Na3OCl (space group Pm-3m) by HSE06@PBE -> calculated max. energy gap near EF 3.725 eV, calculated energy gap between occupied and unoccupied states 3.725 eV
CaAgCoAs2 (space group I-4m2), (100) surface, 6.2 Å film by PW91 -> WF 4.07 eV
ReW2MoO12 (space group P4mm) by PBE -> electronic DOS in a window of about ±0.4 eV centered on the Fermi energy 0.139 states/eV per atom
B1 lead selenide (0 0 1), 9.2 Å thick film by HSE06@PBE -> electron affinity 3.57 eV [lab value: PbSe (Fm-3m): electron affinity 4.2 eV]
Sb4S3Se3 (space group P2/m), sheet, 1 layer by r2SCAN+D3(BJ) -> calculated minimum direct energy gap 0.961 eV [lab value: Sb4S3Se3 (alloy, Pnma): band gap 1.33 eV (nanostructure, optical absorption)]
CdTiBrCl5, nanosheet by PBE -> ionization potential 7.55 eV
spinel cadmium indate (space group Fd-3m) by r2SCAN -> Hill shear modulus 47.54 GPa, E_Hill 128.8 GPa, elastic tensor component C11 188.2 GPa, elastic tensor component C12 127.3 GPa, elastic tensor component C44 64.12 GPa
HfZrO4 (space group P-4m2) by HSE03 -> calculated max. energy gap near EF 5.615 eV, calculated energy gap between occupied and unoccupied states 5.615 eV
WNbSe3Te (space group P3m1), neutral Va_W, 24 atoms/cell by rev-vdW-DF2 -> electronic DOS in a window of about ±0.4 eV centered on the Fermi energy 0.627 states/eV per atom
alpha-cristobalite SiO2 (space group P41212), (001) surface, 6.9 Å film by LDA -> electron affinity 4.65 eV [lab value: SiO2 (amorphous): electron affinity 0.9 eV (300 K, approximate)]
Zn2STe (space group R3m), Sb_Te, substitution level 1/7 by PBEsol -> a-axis lattice constant 4.012 Å, cell length c 20.03 Å, average distance from the dopant site to its 4 nearest neighbors 2.527 Å, volume change per atom -0.480 %
Si7Ge (space group Cm) by r2SCAN -> a-axis lattice constant 14.36 Å, length of lattice vector b 3.851 Å, cell length c 6.662 Å